DFT results

Ga2SeS [P3m1] by PBE0 => calculated maximum bandgap in the neighbourhood of the Fermi energy 2.659 eV, calculated highest occupied to lowest unoccupied eigenvalue gap 2.659 eV
Co4GeSi3 [R3], neutral Co vacancy (next to 6 Co, 1 Ge and 6 Si), 32-atom cell, from the pure elements by PET-OMat-S (machine-learned potential) => E_f 1.38 eV
thortveitite-type In2Si2O7, neutral Si vacancy (V_{Si}), 33-atom cell by PBE => mean radial shift ⟨Δr⟩ of the defect's first neighbours (negative if inward) 0.087 Å, maximum change in position of a host atom 0.460 Å
La2Ni5Cu5 [Amm2] by PBE => formation enthalpy -0.25 eV per atom
La3Pb7 [Cmmm], (100) surface, 9.5 Å film by PBEsol (remark: doubtful) => DOS within ~0.2 eV of E_F 0.621 states/eV per atom
(110) Fe3Al surface [Fm-3m], 8.0 Å film by MACE-MPA-0 (machine-learned potential) => surface energy σ 2.10 J/m²
Ta4AlC3 [P63/mmc] by PBE => DOS within ~0.4 eV of E_F 0.301 states/eV per atom
TaTe2, free-standing 2D crystal by revPBE => workfunction 4.79 eV
(10-10) TaNb2N3 surface [R32], 4.4 Å film by HSE06 => workfunction 4.01 eV
layered hexagonal AlN by PBE => formation enthalpy -1.27 eV per atom; vs lab value: AlN (P63mc): formation enthalpy = -318 kJ/mol, or -1.65 eV/atom (298 K, Kubaschewski thermochemical tables)
(100) InBi surface [P4/nmm], 12.4 Å film by PBEsol => workfunction 4.09 eV
(11-20) LaAgF4 surface [R-3m], 6.2 Å film by PBEsol+D3(BJ) => ionisation energy 5.13 eV
BN, substitutional Si on the B site (Si_{B}) in a sheet, 11.1% Si by HSEsol => calculated maximum bandgap in the neighbourhood of the Fermi energy 2.720 eV, calculated highest occupied to lowest unoccupied eigenvalue gap 2.720 eV, total spin magnetic moment of the cell 1 μ_B, largest local spin magnetic moment μ_spin 0.255 μ_B
SiO2 [P6322] by PBE => direction-averaged hole mass m_h (harmonic mean) 1.719 mₑ
Pb4SeS3, free-standing 2D crystal by PBE (remark: doubtful: the cell and its end members may not have kept one structure) => enthalpy of mixing from the two-dimensional end members PbSe and PbS of the same structure type 0.118 meV per atom
(110) Ti2CN surface [P4/mmm], 8.6 Å film by LDA (remark: doubtful: it includes the strain energy of another functional's geometry) => surface energy σ 1.93 J/m²
CdZn2Te3 [P3m1], neutral Zn antisite on the Cd site (Zn_{Cd}), 24-atom cell by r²SCAN => mean radial shift ⟨Δr⟩ of the defect's first neighbours (negative if inward) -0.136 Å, maximum change in position of a host atom 0.172 Å
Ag5CuSn2 [Pm], under +0.8% of biaxial strain in the (001) plane (on the ordered crystal's own axes) by LDA (VWN) => DOS within ~0.4 eV of E_F 0.268 states/eV per atom
(010) Pt2GeSi surface [Pmc21], 6.1 Å film by PBE => mean distance to the closest neighbouring atom 2.387 Å, separation of the film's two opposite outermost atomic planes 4.520 Å, smallest interatomic separation 2.330 Å
monoclinic HfO2 [P21/c], (010) surface, 10.3 Å film by SCAN => EA 1.61 eV; vs lab value: HfO2 (phase not stated): electron affinity = 2.7 eV
rutile MgF2 [P42/mnm], (001) surface, 10.8 Å film by PBE0@PBE => EA 1.20 eV
(110) Pb5Se4Te surface [C2/m], 8.2 Å film by PBEsol => mean distance to the closest neighbouring atom 2.837 Å, separation of the film's two opposite outermost atomic planes 7.144 Å, smallest interatomic separation 2.737 Å
(110) zinc-blende GaAs surface [F-43m], 14.1 Å film by PW91 (remark: doubtful: it includes the strain energy of another functional's geometry) => surface energy σ 0.61 J/m²; vs lab value: surface energy = 0.86 J/m² (zinc-blende, (110) face)
Sr2TiSnO6 [P4/mmm] by PBE => formation enthalpy -2.64 eV per atom
(100) anti-rutile Ti2N surface, 14.9 Å film by r²SCAN => workfunction 3.46 eV
rutile (TiO2), neutral H in an interstitial position (H_{i}), 24-atom cell by HSE06 => calculated maximum bandgap in the neighbourhood of the Fermi energy 3.483 eV, calculated highest occupied to lowest unoccupied eigenvalue gap 0.000 eV; vs lab value: undoped TiO2 (rutile, P42/mnm): band gap = 3.0 eV
Sc2Al3InN6 [C2/m] by r²SCAN => formation enthalpy -1.23 eV per atom
Cs2Rb [Fmmm], (010) surface, 15.1 Å film by PBEsol => workfunction 2.10 eV
wurtzite MgTe by r²SCAN => calculated maximum bandgap in the neighbourhood of the Fermi energy 3.159 eV, calculated highest occupied to lowest unoccupied eigenvalue gap 3.159 eV; vs lab value: band gap = 3.49 eV (β, wurtzite, direct)
(100) In2BAs3 surface [Imm2], 9.8 Å film by PW91 => EA 4.03 eV
In8Te2Se3S3 [P3m1] by HSE06 => calculated maximum bandgap in the neighbourhood of the Fermi energy 0.862 eV, calculated highest occupied to lowest unoccupied eigenvalue gap 0.862 eV
rock-salt VC [Fm-3m] by PBEsol => unit cell dimension a 4.119 Å, density ρ 5.981 g/cc, mean distance to the closest neighbouring atom 2.060 Å, smallest interatomic separation 2.060 Å; vs lab value: a = 4.169 Å (face-centred cubic), density = 5.77 g/cm³ (face-centred cubic)